Computed values

tantalum tin sulfide TaSnS4 in No. 65, at 3 GPa by DFT (r2SCAN) -> electronic DOS in a window of about ±0.2 eV centered on the Fermi energy 0.251 states/eV per atom
wurtzite CdS in No. 186, applied [11-20]–[0001] shear of +2.25% by DFT (LDA) -> m_e* 0.11 m_e; vs experiment: unstrained CdS (P63mc): electron mass = 0.21 m_e (average weighted mass)
tetragonal TiPbO3, (001)-plane biaxial strain: +0.5% by DFT (PBE) -> volume 14.0 Å³ per atom; vs experiment: unstrained TiPbO3 (P4mm): volume = 12.63 Å³/atom (diffraction)
intermetallic FeCoPtNi in No. 47 by rev-vdW-DF2 -> magnetization M 1.37 μB per atom; vs experiment: Fe0.25Co0.25Ni0.25Pt0.25 (alloy, Fm-3m): saturation moment per atom = 1.456 μB (50 K, isothermal magnetization curve)
Al3P2As in No. 44 by DFT (LDA) -> hole effective mass (harmonic mean over directions) 0.309 m_e, Voigt–Reuss–Hill shear modulus 44.95 GPa, Hill-averaged Young's modulus 114.6 GPa
ruthenium niobium oxide RuNbO4 in No. 65, under uniaxial strain of +1.6% in the [100] direction, other dimensions fixed by HSEsol -> magnetization M 0.18 μB per atom
magnesium indium vanadium oxide Mg2InVO6 in No. 9 by PET-OMAD-S (machine-learned potential) (remark: without LO-TO splitting) -> maximum zone-center phonon frequency (no LO-TO splitting) 821 cm^-1
K2SbNbO6 in No. 123, at 20 GPa by DFT (PBEsol) -> volume 11.5 Å³ per atom